Computed values

Crystal & Space group & System & Functional & Remark & Result & lab value \\
\hline
ordered Ga$_{0.4}$Al$_{0.6}$Sb & Imm2, orthorhombic & ε$_{biax}$ = -2.25% in the (100) plane & DFT-PBEsol & - & m$_{e}$* 0.15 m_0 & - \\
AgCuAl & Imm2 & - & SCAN & doubtful: it includes the strain energy of another functional's geometry & formation enthalpy -0.18 eV atom⁻¹ & - \\
PbSi5Ge6 & P3m1 & +3% uniaxial strain along [0001] & DFT-r2SCAN & - & mean strain normal to the load axis -0.442 % & - \\
tetragonal strontium hafnium oxide & - & - & DFT-r2SCAN & - & calculated band gap 4.58 eV & SrHfO3 (cubic perovskite, Pm-3m): band gap 6.1 eV \\
AlCu & R-3m & +1% uniaxial strain along [0001] & DFT-PBE & - & V/N 13.9 A^3/atom & unstrained AlCu (C2/m): volume 14.03 Å³/atom (diffraction) \\
Cd$_{4}$Pb$_{2}$SeS$_{5}$ & P3m1, trigonal & using the Cd$_{4}$Hg$_{2}$SeS$_{5}$ cell parameters & HSE06@PBE & - & calculated direct gap E$_{g}$,dir 1.917 eV & - \\
epsilon-Fe2N-type tungsten hemicarbide & - & ε$_{biax}$ = -2.25% in the (0001) plane & DFT-r2SCAN & - & V/N 12.3 A^3/atom & - \\
Ni$_{3}$AuIn$_{2}$ & P-3m1, trigonal & - & MACE-MPA-0 (machine-learned potential) & - & V/N 15.1 A^3/atom & - \\
FeCo$_{3}$ & Cmmm, orthorhombic & ε$_{biax}$ = -1.2% in the (001) plane & DFT-PBEsol & - & net magnetization 1.83 μB per atom & - \\
Pb$_{5}$Sb & R32, rhombohedral & - & DFT-PBE & - & density of states N(E) averaged over approximately E$_{F}$ ± 0.2 eV 0.522 states/eV per atom & - \\
Al2NP & P3m1 & - & DFT-r2SCAN & - & V/N 14.9 A^3/atom & - \\
ordered WGe$_{0.5}$Si$_{1.5}$ & Cm, monoclinic & - & DFT (LDA) & doubtful: it includes the strain energy of another functional's geometry & formation enthalpy -0.31 eV atom⁻¹ & - \\
K3Sb & P63/mmc & - & mBJ & - & calculated direct gap E$_{g}$,dir 1.749 eV & band gap 1.1 eV (α) \\
Fe$_{2}$GaAs & P2$_{1}$, monoclinic & ε$_{biax}$ = +1% in the (001) plane & DFT (LDA) & - & V/N 11.9 A^3/atom & - \\
MgCdZn$_{2}$Te$_{4}$ & Pm, monoclinic & - & PBE+D3 & - & m$_{e}$* 0.10 m_0 & - \\
SrNi$_{4}$Ga$_{8}$ & I4/mmm, tetragonal & - & DFT-PBE & - & largest local magnetic moment (spin contribution) 0.000 μ_B & - \\
LiF & Fm-3m & at 5 GPa & DFT-PBEsol & doubtful & hole conductivity effective mass (directional harmonic mean) 2.229 m_0 & - \\
Pb2SnNb3O9 & P-3m1 & +1% uniaxial strain along [11-20] & DFT-PBEsol & - & V/N 13.1 A^3/atom & - \\
Ni$_{6}$Al$_{7}$In$_{2}$ & R3, rhombohedral & +2.4% [1-100] uniaxial strain & DFT-PBE & - & density of states N(E) averaged over approximately E$_{F}$ ± 0.4 eV 0.306 states/eV per atom; strain energy 4.673 meV per atom; uniaxial normal stress (compression negative) 4.155 GPa & - \\
ScP$_{2}$S$_{4}$I & P4/mmm, tetragonal & - & DFT (LDA) & - & density of states N(E) averaged over approximately E$_{F}$ ± 0.2 eV 0.293 states/eV per atom & - \\
ordered Sn$_{0.5}$Si$_{0.5}$O$_{2}$ & P6$_{3}$mc, hexagonal & using the SiGeO$_{4}$ cell parameters & rSCAN & - & calculated band gap 4.86 eV & - \\
MgGeN$_{2}$ (magnesium germanium nitride) & P3m1, trigonal & ε$_{biax}$ = -0.8% in the (0001) plane & DFT-PBEsol & - & V/N 11.8 A^3/atom & - \\
TlGaTe$_{2}$ (thallium gallium ditelluride) & P-6m2, hexagonal & - & vdW-DF & - & calculated band gap 0.00 eV & TlGaTe2 (I4/mcm): band gap 0.84 eV (thermal gap from electrical transport) \\
PtNi3SiGe3 & Pm & -2.4% biaxial strain in the (001) plane & DFT-PBEsol & - & lattice parameter a 5.243 Å; b 3.396 Å; unit-cell edge length c 5.991 Å; mass density 9.608 g/cc; nearest-neighbor distance averaged over all atoms 2.332 Å; minimum distance from Ge to its nearest neighbors 2.285 Å & - \\